Within HSE06, orthorhombic AgScBaSe₃ [Cmcm, #63] is found to have a calculated band gap of 1.74 eV. Within DD-PBE0, rhombohedral GaS [R3m, #160] is found to have a calculated band gap of 2.46 eV. Experimentally, GaS (3-layer polytype, R3m) has a band gap of 2.53 eV (nanostructure, optical). Within HSE06, B2PAs [I-42d] is found to have a calculated band gap of 1.88 eV. monoclinic TiSrO₃ [P2₁/m, #11] (+1.5% [001] uniaxial strain) was studied in PBEsol+DMFT, where its calculated band gap equals 5.14 eV. In experiments on unstrained TiSrO3 (cubic perovskite), the band gap is 3.25 eV (indirect). Within r2SCANh, hexagonal AuSrAs [P6₃/mmc, #194] is found to have a calculated band gap of 0.21 eV. orthorhombic In₂CaO₄ [Cmcm, #63] was studied in HSE06, where its calculated band gap equals 3.18 eV. In experiments on In2CaO4 (Pnma), the band gap is 3.2 eV (powder, approximate, RuO2-loaded photocatalyst). tetragonal NbTl₂FrS₄ [I4̄2m, #121] (+1.6% [110] uniaxial strain) was studied in HSE06, where its calculated band gap equals 3.32 eV. Within HSE06, trigonal Zn₂Au₂LuMg [P3̄m1, #164] is found to have a calculated band gap of 0.00 eV. Within HSE06, tetragonal CuNiRu [P4mm, #99] (lattice parameters set to CoNiCu values) is found to have a calculated band gap of 0.00 eV. Within HSE06, monoclinic Al₂BNP₂ [Cm, #8] (lattice parameters set to Ga₂BNP₂ values) is found to have a calculated band gap of 1.09 eV. rhombohedral ordered MgS₀.₆Se₀.₂Te₀.₂ [R3m, #160] was studied in r2SCAN+D3(BJ)-ATM, where its calculated band gap equals 1.95 eV. Within HSE06, trigonal V₂TiTa₃C₆ [P3m1, #156] is found to have a calculated band gap of 0.00 eV. Within DSH, monoclinic ZnNaKS₂ [C2/c, #15] is found to have a calculated band gap of 4.56 eV. monoclinic HfPbO₃ [C2/m, #12] was studied in PBEsol, where its calculated band gap equals 2.13 eV. As measured, HfPbO3 (perovskite, Pbam) has a band gap of 3.4 eV (optical measurement). triclinic Zr₂Mg₃Cs₂S₈ [P1̄, #2] was studied in HSE06, where its calculated band gap equals 2.93 eV. Within revTPSS, tetragonal RuMo₂ [I4/mmm, #139] is found to have a calculated band gap of 0.00 eV.